Computed values

| crystal | space group | system | theory | calculated band gap [eV] | measured |
|---|---|---|---|---|---|
| TiCu2Al | Fm-3m, #225 | - | HISS | 0.00 | - |
| USbBi | P4/nmm, #129 | biaxial ε∥ = +1.2%, (001) plane | HISS | 0.00 | - |
| MgIn2SnN4 | Pmm2, #25 | - | r2SCAN | 0.22 | - |
| gallium selenide (GaSe) | F-43m, #216 | - | M06-SX | 0.00 | GaSe (phase not stated): band gap 2.02 eV (298 K) |
| TiSi2O6 | C2, #5 | +1.2% strain applied along the [010] axis | r2SCAN | 4.77 | - |
| Ni9GeSb2 | P4/mmm, #123 | - | LDA | 0.00 | - |
| MgTaPtAu | P4mm, #99 | - | HSE06 | 0.00 | - |
| Cu4AlGa2BS8 | C2, #5 | biaxial ε∥ = -1.5%, (001) plane | PBEsol | 1.51 | - |
| Cr2NiAu | P4/mmm, #123 | - | HSE03 | 0.00 | - |
| ZrSnSe2S2 | P-4, #81 | at p = 3 GPa | PBEsol | 0.72 | - |
| Hf2Ga3 | Cmcm, #63 | - | r²SCAN+rVV10 | 0.00 | - |
| Ag3PrBi2 | P-3m1, #164 | - | TASK | 0.00 | - |
| MoSn2S2Se4 | C2/m | - | LAK | 0.00 | - |
| NaCN | Cc | at 0.5 GPa | HISS | 7.53 | - |
| Ga2In2P3As | Cc | - | optB88-vdW | 0.53 | - |
| Li3PdGa3Sn2 | P-62m | - | AM05 | 0.00 | - |
| K2Ga2IBr5 | P1 | - | GW (G0W0 from HSE06) | 2.28 | - |
| hcp Ru | P63/mmc | -1.6% biaxial strain in the (0001) plane | HSE06 | 0.00 | unstrained Ru (P63/mmc): band gap 0 eV (a metal, no gap) |
| tetragonal YC2 | I4/mmm | - | PBEsol | 0.00 | band gap 0 eV (CaC2 type (C11a), body-centred tetragonal, a metal, no gap) |
| In4N2PAs | Pmm2, #25 | at p = 3 GPa | HSE06 | 0.00 | - |
| TiNb2TaC4 | P2/m | - | r2SCAN | 0.00 | - |
| Ba2MgZnN | P4/mmm | - | r²SCAN+rVV10 | 0.00 | - |
| Mn5CoNi | R3m, #160 | biaxial ε∥ = +2%, (0001) plane | HSE06 | 0.00 | - |
| Pd3Cu3Au2 | Cmmm, #65 | - | r2SCAN | 0.00 | - |
| C18H12Br4 | P-1, #2 | - | M06-HF | 6.74 | - |
| NbAlRu | Pmma, #51 | - | r2SCAN | 0.00 | - |
| PtSbSe | Pmn21, #31 | - | PBEsol | 0.00 | - |
| Sr2Co3O3S2 | Pbam, #55 | in the unit cell of Sr2Fe3O3S2 | r2SCAN | 0.00 | - |
| Y3Pd2Mg | P4/mmm | on the lattice of Y3Pd2Al | r²SCAN+rVV10 | 0.00 | - |
| HfTiPd2Ge4 | P4mm, #99 | in the unit cell of HfTiNi2Ge4 | r2SCAN | 0.00 | - |
| Cr8Co | I4/mmm, #139 | +2.4% strain applied along the [100] axis | PBEsol | 0.00 | - |
| MnFeCo20Pd2 | Amm2, #38 | - | HSE06 | 0.00 | - |